Simulation summary

Q: What does PET-MAD-S 1.6 (machine-learned potential) give for MgPbSnSe3 (space group P3m1)?
A: The shear modulus (Hill average) is 26.89 GPa, the Young's modulus (Hill average) is 69.08 GPa, the elastic constant C11 is 82.44 GPa, the elastic constant C12 is 34.26 GPa, the elastic constant C13 is 40.42 GPa and the elastic constant C33 is 86.29 GPa.

Q: What does TASK give for MgHgTe2 (space group Pmn21)?
A: The hole mass (harmonic mean over directions) is 0.425 m_e.

Q: What does r2SCAN+D3(BJ) give for BTe (space group P-3m1)?
A: The volume is 21.0 Å³/atom.

Experiment gives unstrained GeO2 (rutile, P42/mnm) a highest zone-centre phonon of 870 cm⁻¹ (single crystal, nonpolarized backscattering Raman).
Q: What does DFT (r2SCAN) give for alpha-cristobalite germanium dioxide (biaxially strained by +2% in the (110) plane) (remark: without LO-TO splitting)?
A: The highest zone-center phonon is 952 cm-1.

Task: estimate the RPA@PBEsol result for Nb2CrFe (space group Fm-3m) (remark: doubtful: it includes the strain energy of another functional's geometry).
Answer: formation energy -0.02 eV/atom

Task: estimate the DFT (PBEsol) result for HgZnSeTe (space group P3m1).
Answer: formation energy -0.31 eV/atom

Q: What does PET-OMat-S (machine-learned potential) give for MoRh (space group P4/mmm)?
A: The volume is 14.7 Å³/atom.

Q: What does DFT (r2SCAN) give for MgY2ScO (space group P4/mmm)?
A: The volume is 21.1 Å³/atom.

Task: estimate the TPSS result for CaLaAg2 (space group Fm-3m).
Answer: formation energy -0.25 eV/atom

Q: What does DFT (PBEsol) give for HfCuSn (space group F-43m) (lattice fixed to that of HfIrSn)?
A: The resistivity at 300 K is 30.2 μΩ cm.

Q: What does optB88-vdW give for Mg5Se2Te3 (space group I-4m2) (uniaxial [001] strain of -1.6%)?
A: The volume is 30.7 Å³/atom.

Task: estimate the DFT (PBEsol) result for Ba2SeS (space group P4/mmm).
Answer: volume 33.5 Å³/atom

Q: What does PET-OMAD-S+D3(BJ) (machine-learned potential) give for Ba2La4SO7 (space group R3m)?
A: The lowest optical phonon at the zone centre (negative if imaginary) is -74.71 cm⁻¹.

Task: estimate the SevenNet-l3i5 (machine-learned potential) result for Ir4N (space group Pm-3m).
Answer: volume 13.6 Å³/atom

Task: estimate the hybrid DFT (HSE06) result for monoclinic wolframite-type copper tungstate (biaxially strained by +3% in the (010) plane) (remark: not the ground state; doubtful: two programs disagree under PBEsol).
Answer: energy relative to the unstrained cell 11.76 meV/atom and mean in-plane stress, positive in tension 5.458 GPa

Task: estimate the DFT (r2SCAN) result for TiOs2Ge (space group Fm-3m).
Answer: volume 14.1 Å³/atom